Simulation summary

Calculations on Mg5Zn3Ta4O18 in P3 with r²SCAN+rVV10 yield a V/N of 11 Å3/atom.

With DFT-PBE, we obtain for SrLaTl2 in Fm-3m, #225 a V/N of 33 Å3/atom.

Calculations on Cs2NaAuS2 in C2/m, #12 with DFT-r2SCAN yield a V/N of 34 Å3/atom.

With DFT-HSE06, we obtain for Li2MgSbH in P4/mmm, #123 a V/N of 15 Å3/atom.

In the lab, LiReO4 (P-1) shows a volume of 14.47 Å³/atom (diffraction). Calculations on lithium rhenate(VII) (LiReO4) in P2/c, #13 with r²SCAN+rVV10 yield a V/N of 11 Å3/atom.

Experimentally, BaTiO3 (Pm-3m) has a volume of 13.61 Å³/atom (diffraction). Calculations on cubic perovskite barium titanium oxide with r²SCAN+rVV10 yield a V/N of 13 Å3/atom.

With HSE06+D3, we obtain for PdSBr2 in P-1, #2 a V/N of 24 Å3/atom.

With r²SCAN+rVV10, we obtain for KTi4S8 in I4/m, #87 a V/N of 20 Å3/atom.

With DFT-r2SCAN, we obtain for CaNiSi in Pnma, #62 a V/N of 17 Å3/atom.

Measurements on GaTeCl (Pnnm) find a volume of 28.80 Å³/atom (diffraction). With r²SCAN+D4, we obtain for GaTeCl in P63mc, #186 a V/N of 31 Å3/atom.

With DFT-r2SCAN, we obtain for Na2HgSiS4 in I-4, #82 a V/N of 24 Å3/atom.

Experimentally, CaCrF6 (R-3) has a volume of 14.54 Å³/atom (diffraction). With r²SCAN+U, we obtain for CaCrF6 in R-3, #148 a V/N of 14 Å3/atom.

With DFT-r2SCAN, we obtain for PaRh2B2C in I4/mmm, #139 a V/N of 12 Å3/atom.

Calculations on CaSiBr in P-6m2, #187 with r²SCAN+rVV10 yield a V/N of 27 Å3/atom.

With HSE06+D3, we obtain for NaCdSb in Pnma, #62 a V/N of 25 Å3/atom.

Calculations on ThHfSn in I4/mmm, #139 with DFT-PBE yield a V/N of 27 Å3/atom.

In experiments on LiBiO2 (Ibam), the volume is 14.51 Å³/atom (diffraction). Calculations on LiBiO2 in Ibam with DFT-r2SCAN yield a V/N of 15 Å3/atom.

When Li2O2 (P63/mmc) is measured, the volume is 8.37 Å³/atom (diffraction). With DFT-r2SCAN, we obtain for Li2O2 in Cmce a V/N of 9 Å3/atom.

Experimentally, SbO2 (C2/c) has a volume of 12.66 Å³/atom (diffraction). With r²SCAN+rVV10, we obtain for beta-antimony(III,V) oxide a V/N of 13 Å3/atom.

With DFT-r2SCAN, we obtain for NaRhS2 in R-3m, #166 a V/N of 18 Å3/atom.

Calculations on CaWN2 in P63/mmc, #194 with DFT-r2SCAN yield a V/N of 11 Å3/atom.

With r²SCAN+rVV10, we obtain for NaAgTe6 in R-3m, #166 a V/N of 30 Å3/atom.

Experimentally, PbGeO3 (P2/c) has a volume of 15.95 Å³/atom (diffraction). Calculations on lead metagermanate (PbGeO3) in R-3, #148 with r²SCAN+rVV10 yield a V/N of 15 Å3/atom.

With r²SCAN+rVV10, we obtain for Li2Si6O13 in Cc, #9 a V/N of 13 Å3/atom.

With DFT-r2SCAN, we obtain for LuYO2Te in P4/nmm, #129 a V/N of 19 Å3/atom.

Calculations on ThH2Br2 in P-4m2, #115 with optB86b-vdW yield a V/N of 23 Å3/atom.

With DFT-r2SCAN, we obtain for MnRhBe2 in Fm-3m a V/N of 11 Å3/atom.

Calculations on WTeSe in Pnma, #62 with DFT-r2SCAN yield a V/N of 25 Å3/atom.

Experiment gives ThTe (Pm-3m) a volume of 28.02 Å³/atom (diffraction). Calculations on ThTe in I41md with DFT-r2SCAN yield a V/N of 32 Å3/atom.

Experimentally, NaBO2 (R-3c) has a volume of 11.08 Å³/atom (diffraction). With DFT-r2SCAN, we obtain for NaBO2 in P21/c a V/N of 13 Å3/atom.

Calculations on HfCdBi in P4/nmm, #129 with DFT-r2SCAN yield a V/N of 25 Å3/atom.

Calculations on Rb2AgBi in Cmcm, #63 with r²SCAN+rVV10 yield a V/N of 38 Å3/atom.